Calculated properties

compound; space group; system; theory; remark; result; observed
SrIn2O4; #227; -; DFT-HSE06; -; "shear modulus (Hill average) 34.85 GPa; Young's modulus (Hill average) 96.03 GPa; elastic constant C11 152.7 GPa; elastic constant C12 119.8 GPa; elastic constant C44 57.31 GPa; Poisson's ratio (Hill average) 0.378"; -
Ba2LaTaO6; R-3; K substituting for La, 1 in 4; DFT-PBEsol; -; "net spin moment of the cell 2 μB; largest spin moment on one atom 0.133 μB"; -
Nowotny–Juza LiZnAs; -; (110) face, 4.2 Å film; HISS+SOC; -; ionization potential 4.75 eV; -
Mg2AuZn3; #166; copper-for-magnesium substitution (Cu_Mg), 1 in 8; PET-OMat-S (machine-learned potential); -; substitution energy 0.74 eV; -
BaAg2Ge2; -; (100) slab, about 9 Å thick; DFT-r2SCAN; doubtful; density of states within about 0.2 eV of the Fermi level 0.409 states/eV per atom; -
CaO2; -; (001) film, about 14 Å thick, with Sr for the outermost Ca; HISS; -; calculated smallest direct gap 4.245 eV; -
GaAl4As2Sb3; #119; -; PET-OMat-S+D3(BJ) (machine-learned potential); -; formation energy -0.15 eV/atom; -
wurtzite GaP; P63mc; -; DFT-HSE06; -; "calculated widest gap near the Fermi level 2.196 eV; calculated gap between filled and empty levels 2.196 eV"; GaP (P63mc): band gap = 2.19 eV (nanostructure, film, 10 K, photoluminescence excitation)
A15 V3Al; -; -; LDA (VWN); -; density of states within about 0.4 eV of the Fermi level 1.527 states/eV per atom; -
NaFe2Sb2; #139; -; DFT-PBEsol; -; "density of states within about 0.2 eV of the Fermi level 0.494 states/eV per atom; spin polarisation near the Fermi level 4.19 %; largest spin moment on one atom 2.058 μB"; -
Pd5Ag2Te; #107; selenium-for-tellurium substitution (Se_Te), 1 in 4; DFT-r2SCAN; -; density of states within about 0.4 eV of the Fermi level 0.429 states/eV per atom; -
Ta3NbC2N2; P-6m2; -; DFT-HSE06; -; calculated band gap 0.00 eV; -
CdZn4Se2Te3; #160; (11-20) face, 6.3 Å film; HISS; -; calculated band gap 2.90 eV; -
ScAl3Se4Te2; #5; -; DFT-HSE06; -; calculated band gap 1.15 eV; -
Ta2Ni3; #129; -; DFT-PBEsol; -; "density of states within about 0.2 eV of the Fermi level 0.491 states/eV per atom; shear modulus (Hill average) 87.29 GPa; Young's modulus (Hill average) 232.9 GPa; elastic constant C11 298.4 GPa; elastic constant C12 225.1 GPa; elastic constant C13 168.3 GPa"; -
Cd2OS; #156; neutral cadmium-site vacancy (V_Cd) (next to 1 O), 36-atom cell; HISS; doubtful; "calculated widest gap near the Fermi level 0.882 eV; calculated gap between filled and empty levels 0.882 eV; net spin moment of the cell 2 μB"; -